Computed values

* hexagonal ZnSiN2 in P-6m2, #187: PBE+D3(BJ) formation energy 0.39 eV per atom
* trigonal ZnCdS2 in P3m1, #156, +0.75% uniaxial strain along [1-100]: GLLB-SC hole mass (harmonic mean over directions) 0.497 m_e
* Ni3Au3Sn2 in R-3m: DFT-r2SCAN formation energy 0.00 eV per atom
* wurtzite CdTe, +1% biaxial strain in the (0001) plane: revPBE computed band gap 0.63 eV; vs experiment: CdTe (P63mc): band gap 1.47 eV (film, UV-Vis absorption)
* ZrReS2Te2 in P-6m2, at 1 GPa: DFT (LDA) density of states within about 0.2 eV of the Fermi level 0.941 states/eV per atom
* Ga2AlP3 in P3m1, P3m1 order with 17% unlike pairs: GFN1-xTB (tight binding) energy relative to the P3m1 order with 33% unlike pairs 11.55 meV/atom
* orthorhombic Ti2NbHfO8 in Cmm2, #35: DFT-PBEsol formation energy -3.13 eV per atom
* rock-salt YSb in Fm-3m, on the lattice of YBi: AM05 Poisson's ratio (Hill average) 0.232, longitudinal speed of sound in a polycrystal 4.122 km/s, transverse speed of sound in a polycrystal 2.435 km/s, elastic Debye temperature 257.1 K